According to DFT-PBE, FeCuSb in No. 129 has a volume of 16 Å³ per atom. According to r2SCAN+rVV10, CsCa(OH)3 in P1 has a volume of 13 Å³ per atom. At the DFT-r2SCAN level, LuHfCo6B4 in No. 191 shows a volume of 10 Å³ per atom. In experiments on CoCrO4 (Cmcm), the volume is 11.92 Å³/atom (diffraction). According to r2SCAN+U, CoCrO4 in Cmmm has a volume of 9 Å³ per atom. According to DFT-r2SCAN, K4(B3H8)2(B12H12) in No. 12 has a volume of 11 Å³ per atom. At the DFT-r2SCAN level, CaLuAlO4 in C2/m shows a volume of 11 Å³ per atom. At the DFT-r2SCAN level, Co4GaS8 in No. 216 shows a volume of 17 Å³ per atom. According to DFT-r2SCAN, ThUSb2N2 in No. 129 has a volume of 22 Å³ per atom.